First-principles data

PBEsol predicts that P substituting for N in SrTaNO2 in P4mm (1 in 6) has a theoretical largest energy gap near the Fermi level of 0.971 eV and a theoretical occupied-unoccupied gap of 0.971 eV. As measured, undoped SrTaNO2 (alloy, I4/mcm) has a band gap of 2.11 eV.
r2SCAN gives the (10-10) surface of NiPo in P63/mmc (3.6 Å film) a density of states within about 0.2 eV of the Fermi energy of 0.803 states/eV per atom.
SevenNet-0 (machine-learned potential) predicts that ScFeGe in I4/mmm (remark: doubtful: it relaxed to a cell whose proportions differ from the given one's by over 8%) has an atomic volume of 16.1 Å^3/atom.
r2SCAN predicts that the (100) surface of Cd5STe4 in I-4m2 (9.0 Å film) has a γ_surf of 0.28 J/m2.
PET-OMat-S (machine-learned potential) gives trigonal CdPbS3Sn in P3m1 a formation energy per atom of -0.48 eV per atom.
r2SCAN gives Rh replacing Mg in ringwoodite (Mg2O4Si) (1 out of 8) a theoretical occupied-unoccupied gap of 0.137 eV.
r2SCAN+SOC gives a (100)-oriented surface of orthorhombic Ga2Mg4Sr in Cmmm (11.3 Å thick film) a density of states within about 0.2 eV of the Fermi energy of 0.508 states/eV per atom.
PBEsol gives AuZnGe in F-43m a density of states within about 0.2 eV of the Fermi energy of 0.284 states/eV per atom, a mean Fermi speed of 10.64 10⁵ m/s, a polycrystalline shear modulus in the Voigt-Reuss-Hill approximation of 14.65 GPa, a VRH Young's modulus of 41.89 GPa, a c11 of 110.1 GPa and a c12 of 94.23 GPa.